With vdW-DF2, we obtain for hexagonal PPdY (space group No. 194) (+3% biaxial strain in the (0001) plane) a volume of 21.3 Å³ per atom.
With GGA-PBEsol, we obtain for rhombohedral AsLiSe2 (space group No. 160) a volume of 20.6 Å³ per atom. Experiment gives AsLiSe2 (Cc) a volume of 21.74 Å³/atom (100 K, diffraction).
With MACE-MPA-0 (machine-learned potential), we obtain for orthorhombic Sr2SnO4 (strontium orthostannate) (space group No. 64) (at 2.5 GPa) a volume of 15.0 Å³ per atom.
With HSE06 hybrid DFT, we obtain for cubic InPd3 (space group No. 221) (-1.6% uniaxial strain along [110]) a volume of 16.0 Å³ per atom.
Calculations on orthorhombic Lu3P2Se (space group No. 71) with mBEEF yield a volume of 21.1 Å³ per atom.
With GGA-PBEsol, we obtain for orthorhombic Al3TaTi2 (space group No. 65) a volume of 15.9 Å³ per atom.
With MACE-MPA-0 (machine-learned potential), we obtain for KNaSe (space group P4/nmm) a volume of 29.5 Å³ per atom. When KNaSe (Pnma) is measured, the volume is 28.00 Å³/atom (diffraction).
With MS-B86bl, we obtain for tetragonal Ga2GdIr2 (space group No. 139) (+1% uniaxial strain along [001]) a volume of 17.8 Å³ per atom.